DFT results

compound; space group; system; method; remark; result; experimental value
hexagonal CeIr; P63/mmc; -; HISS; -; average volume per atom 22.4 Å^3/atom; -
orthorhombic O2S; Aea2; -; HSE06+D3; doubtful: two programs disagree under rVV10; "b 5.953 Å; lattice parameter c 6.277 Å"; a = 6.07, b = 5.94, c = 6.14 Å (143 K, diffraction, on the paper's own axes)
trigonal HfS3Se3V2; P3m1; -; rVV10; -; bulk modulus 39 GPa; -
hexagonal Al2CaNi3; P6/mmm; -; r²SCAN; -; formation energy -0.47 eV atom⁻¹; -
rhombohedral ordered Cd0.25Zn0.75Se0.25Te0.75; R3m; at 8 GPa; GGA-PBEsol; doubtful; "orientationally averaged electronic relative permittivity ε_r,∞ 8.505; directionally averaged long-wavelength refractive index 2.916"; -
Ga4Te3Se; Pm; +4.5% shear strain between [100] and [010]; HSE06+D3(BJ); -; "calculated minimum direct band gap 1.034 eV; strain energy per atom 5.847 meV per atom; shear stress component 1.509 GPa"; -
tetragonal AuCd2GaTe4; I-42m; -; r²SCAN; -; wavenumber of the lowest-lying optical phonon at the Brillouin zone centre (negative if imaginary) 22.73 cm^-1; -
rhombohedral ordered NiGeS0.5Te1.5; R3m; -; GGA-PBEsol; -; wavenumber of the lowest-lying optical phonon at the Brillouin zone centre (negative if imaginary) 18.74 cm^-1; -
rhombohedral PdPtSrZn; R3m; -; MACE-MPA-0 (machine-learned potential); -; "G_VRH 27.75 GPa; Young's modulus (Voigt–Reuss–Hill average) 71.78 GPa; elastic constant C11 124.6 GPa; elastic constant C12 50.19 GPa; elastic constant C13 25.15 GPa; elastic constant C33 87.03 GPa"; -
hexagonal Al3Mo; P63/mmc; -; LDA; -; calculated E_g 0.00 eV; Al3Mo (phase not stated): band gap = 0 eV (metallic, no gap)
GaAsO3; R3m; -; GGA-PBEsol; without LO-TO splitting; maximum zone-center phonon frequency (no LO-TO splitting) 744 cm^-1; -
orthorhombic La2ScY; Pmmm; -; GGA-PBEsol; doubtful: it relaxed to a cell whose proportions differ from the given one's by over 8%; average volume per atom 30.6 Å^3/atom; -